compound & symmetry & case & observed & method & remark & result \\
\hline
cubic BaFCl & F$\bar{4}$3m & - & - & HSE06@PBE & - & calculated bandgap energy 7.92 eV \\
delafossite CuInO$_2$ & R$\bar{3}$m & -0.5% biaxial strain in the (10-10) plane & unstrained CuInO2 (3-layer polytype, R-3m): highest zone-centre phonon = 678 cm⁻¹ (powder, Raman) & PET-OMat-S (machine-learned potential) & without LO-TO splitting & highest-frequency Γ mode without LO–TO splitting 635 cm^-1 \\
orthorhombic TaSbS$_5$ & Cmcm & - & - & PBE & - & average volume per atom 35.4 Å3/atom \\
PbCdSnH2 & P3m1 & - & - & vdW-DF-cx & - & calculated bandgap energy 0.00 eV \\
rhombohedral SnSi$_4$C$_5$ & R3m & +1.5% biaxial strain in the (0001) plane & - & LDA & - & average volume per atom 11.4 Å3/atom \\
alpha-NaH$_2$N & Fddd & +4.5% uniaxial strain along [001] & - & PBEsol & - & calculated minimum direct band gap 1.911 eV \\
monoclinic CdZn$_3$O$_4$ & Cm & +2% uniaxial strain along [100] & - & GLLB-SC & - & m$_e$* 0.19 m_0 \\
wurtzite SiGe & P6$_3$mc & - & - & HSE06 & - & calculated minimum direct band gap 1.142 eV \\